{"formula": "yttrium gallium indium nitride (Y₂GaInN₄)", "sg": "#160", "xc": "GGA-PBEsol", "energy of formation [eV/atom]": -0.89}
{"formula": "ordered Cd₀.₂₅Hg₀.₇₅Br₂", "sg": "#111", "case": "under biaxial strain of +2% in the (001) plane", "xc": "DFT-LDA", "calculated smallest direct gap [eV]": 1.217}
{"formula": "ordered WS₁.₂₅Se₀.₇₅", "sg": "#6", "case": "(001)-plane biaxial strain: +3%, cell clamped out of plane", "xc": "GW (G0W0@PBE)", "calculated smallest direct gap [eV]": 1.613}
{"formula": "cobalt nickel silicide (CoNi₄Si₁₀)", "sg": "#166", "case": "+1.5% [0001] uniaxial strain", "xc": "rev-vdW-DF2", "density of states within about 0.4 eV of the Fermi level [states/eV per atom]": 0.249}
{"formula": "bcc tantalum", "case": "under +2.25% shear between [110] and [001]", "xc": "revPBE", "density of states within about 0.2 eV of the Fermi level [states/eV per atom]": 1.375, "mean Fermi velocity [10⁵ m/s]": 5.733, "energy relative to the unstrained cell [meV/atom]": 1.979, "shear stress [GPa]": 1.679}
{"formula": "zincblende cadmium telluride", "case": "-2.4% [111] uniaxial strain", "xc": "DFT-LDA", "calculated smallest direct gap [eV]": 0.352, "measured": "unstrained CdTe (F-43m): band gap 1.51 eV (single crystal, 300 K, optical absorption)"}
{"formula": "ordered Sn₀.₃₇₅Si₀.₆₂₅", "sg": "#215", "case": "+1.2% [111] uniaxial strain", "xc": "GFN1-xTB (tight binding)", "energy relative to the unstrained cell [meV/atom]": 0.904, "uniaxial stress, positive in tension [GPa]": 0.917}
{"formula": "ordered In₀.₆Ga₀.₄As", "sg": "#160", "case": "under biaxial strain of -0.8% in the (11-20) plane", "xc": "PET-OMat-S (machine-learned potential)", "volume [Å³/atom]": 27.1}